Task: estimate the PBE result for ordered ZnSe0.5Te0.5 (P3m1, trigonal).
Answer: hole effective mass (harmonic mean over directions) 0.196 m_0, Voigt–Reuss–Hill shear modulus 23.54 GPa, modulus of elasticity (Hill average) 60.94 GPa, c11 82.31 GPa and c12 36.03 GPa

Task: estimate the PET-MAD-S 1.6 (machine-learned potential) result for HfZr2Ti2N5 (R-3m, rhombohedral).
Answer: c44 178.9 GPa, Poisson's ratio ν_H in the Hill approximation 0.236, polycrystalline longitudinal elastic wave velocity v_l 7.220 km s⁻¹, isotropic aggregate V_S 4.242 km s⁻¹ and θ_D from the mean sound velocity 629.0 K

Q: What does PBE give for RuCo5 (P-3m1, trigonal) (-1.2% biaxial strain in the (0001) plane)?
A: The unit cell dimension a is 2.536 Å, the cell length c is 24.36 Å, the density is 9.684 g/cm3, the mean NN distance is 2.479 Å, the shortest Ru–neighbor distance in the first coordination shell is 2.536 Å and the distance from ruthenium to the furthest atom in its first coordination sphere is 2.653 Å.

Task: estimate the GLLB-SC result for ordered Hf0.5Zr0.5S2 (P-3m1, trigonal) (-2.4% uniaxial strain along [1-100], other dimensions held).
Answer: hole effective mass (harmonic mean over directions) 0.666 m_0

Task: estimate the r2SCAN result for rutile SnO2 (P42/mnm).
Answer: c33 437.7 GPa, c44 99.49 GPa, Poisson's ratio ν_H in the Hill approximation 0.296, polycrystalline longitudinal elastic wave velocity v_l 7.000 km s⁻¹, isotropic aggregate V_S 3.771 km s⁻¹ and θ_D from the mean sound velocity 546.1 K
Experiment gives SnO2 (P42/mnm) a C33 of 449.6 GPa (cassiterite (rutile structure), 298 K), a C44 of 103.1 GPa (cassiterite (rutile structure), 298 K), a Poisson's ratio of 0.29 (single crystal, Voigt-Reuss-Hill average of ultrasonic elastic constants), a longitudinal speed of sound of 7.02 km/s (rutile), a transverse speed of sound of 3.84 km/s (rutile) and a Debye temperature of 563 K (rutile).

Task: estimate the PBEsol result for Y3In2Al3N8 (Cm, monoclinic) (-2.4% biaxial strain in the (001) plane, other dimensions held) (remark: doubtful).
Answer: hole effective mass (harmonic mean over directions) 0.677 m_0

Task: estimate the PBEsol result for simple cubic germanium.
Answer: electronic DOS in a window of about ±0.4 eV centered on the Fermi energy 0.458 states/eV per atom

Task: estimate the LDA result for Al2NP (P3m1) (+1.2% biaxial strain in the (10-10) plane).
Answer: atomic volume 14.9 A^3/atom

Q: What does PET-MAD-S 1.6 (machine-learned potential) give for Cu2InN (Cmcm, orthorhombic)?
A: The formation energy from the elements is 0.38 eV atom⁻¹.

Task: estimate the PBEsol result for Cs2PbSnBr6 (P4/m).
Answer: hole effective mass (harmonic mean over directions) 0.128 m_0

Task: estimate the PET-OMat-S (machine-learned potential) result for Hg2ZnTe3 (C2, monoclinic).
Answer: bulk modulus 16 GPa

Task: estimate the PBEsol result for Co3Sn2S2 (R-3m) (no spin).
Answer: atomic volume 14.9 A^3/atom
When Co3Sn2S2 (R-3m) is measured, the volume is 15.54 Å³/atom (diffraction).

Q: What does r2SCAN give for zinc-blende CdS (F-43m)?
A: The atomic volume is 25.3 A^3/atom.
Experimentally, it has a volume of 24.81 Å³/atom (diffraction).

Task: estimate the LDA result for YMg2 (P63/mmc, hexagonal).
Answer: density 3.127 g/cm3, mean NN distance 3.087 Å, unit cell dimension a 5.930 Å, cell length c 9.591 Å and mean bond length between the Y site and its 16 nearest neighbours 3.500 Å
Experimentally, YMg2 (P63/mmc) has a = 6.037 Å (MgZn2 type).

Task: estimate the PBE+D3(BJ) result for ordered CrSe0.25Te0.75 (P4mm, tetragonal).
Answer: density 6.840 g/cm3, mean NN distance 2.513 Å, unit cell dimension a 3.567 Å, cell length c 12.78 Å and mean bond length between the Cr site and its 8 nearest neighbours 2.537 Å

Q: What does PBE give for a two-dimensional crystal of BiSbSeTe2 (-3% biaxial strain in its plane)?
A: The conduction-band effective mass is 0.10 m_0.

Q: What does GFN1-xTB (tight binding) give for ordered Sn0.2Ge0.1Si0.7 (Cm, monoclinic) (+2% biaxial strain in the (010) plane, other dimensions held)?
A: The elastic strain energy is 10.75 meV per atom and the direction-averaged in-plane stress σ_ip (positive for tension) is 3.445 GPa.

Q: What does LDA give for Mo3ReS8 (Imm2, orthorhombic) (+2% biaxial strain in the (001) plane)?
A: The elastic strain energy is 5.764 meV per atom and the direction-averaged in-plane stress σ_ip (positive for tension) is 2.486 GPa.

Task: estimate the HSE06 result for a two-dimensional crystal of HfZrVSe6.
Answer: calculated bandgap 0.00 eV

Task: estimate the MACE-MPA-0 (machine-learned potential) result for ScSn3Si4 (Pm-3m).
Answer: lowest q = 0 optical phonon frequency ν_opt (minus sign if imaginary) -71.31 cm^-1

Q: What does Stillinger-Weber (force field) give for Hg2ZnS2Se (P3m1, trigonal)?
A: The c44 is 23.88 GPa, the Poisson's ratio ν_H in the Hill approximation is 0.336, the polycrystalline longitudinal elastic wave velocity v_l is 3.862 km s⁻¹, the isotropic aggregate V_S is 1.921 km s⁻¹ and the θ_D from the mean sound velocity is 221.8 K.

Task: estimate the WC result for YAgSTe (Pmm2, orthorhombic) (+1% biaxial strain in the (001) plane).
Answer: calculated bandgap 0.15 eV

Task: estimate the r2SCAN result for HgZnSeTe (R3m, rhombohedral) (+2% uniaxial strain along [11-20]).
Answer: lowest q = 0 optical phonon frequency ν_opt (minus sign if imaginary) 28.48 cm^-1

Q: What does PBEsol give for ordered In0.5Al0.5Sb (Cm, monoclinic) (+2% uniaxial strain along [001], other dimensions held)?
A: The mean NN distance is 2.724 Å, the shortest Sb–neighbor distance in the first coordination shell is 2.661 Å and the distance from antimony to the furthest atom in its first coordination sphere is 2.850 Å.